Simulation summary

monoclinic cerium phosphate was studied in SCAN, where its volume equals 12.5 Å³/atom. In experiments on it, the volume is 12.48 Å³/atom (diffraction).

Na$_{2}$ZnGe$_{2}$Se$_{6}$ (I4/mcm) was studied in PBE0, where its theoretical band gap equals 3.12 eV. Experiment gives Na2ZnGe2Se6 (tetragonal) a band gap of 2.36 eV.

lithium tungstate (R$\bar{3}$) was studied in RPBE, where its lattice constant a equals 14.816 Å and its lattice constant c equals 9.881 Å. Experiment gives it a = 14.361 Å (trigonal, 300 K, powder XRD).

h-terbium indate (r2SCAN-optimized structure) was studied in G₀W₀@HSE06 (remark: 4f levels left out), where its theoretical least direct gap equals 4.69 eV.

hexagonal rhenium diboride (P6$_{3}$/mmc) was studied in BEEF-vdW, where its volume equals 9.2 Å³/atom. Experimentally, it has a volume of 9.08 Å³/atom (diffraction).

Within r²SCAN0, TlHgCl3 (Pnma) is found to have a volume of 28.8 Å³/atom.

Within r²SCAN+U+rVV10, manganese(II) iodide (P$\bar{3}$m1) (remark: in its own antiferromagnetic order) is found to have a net magnetic moment of 0.00 μB/atom.

Within B3LYP, delafossite CuFeO2 (R-3m) (remark: without LO-TO splitting) is found to have a highest zone-center phonon frequency of 672 cm-1. Experimentally, CuFeO2 (R-3m) has a highest zone-centre phonon of 692 cm⁻¹ (delafossite 3R rhombohedral, single crystal, 300 K, polarized micro-Raman).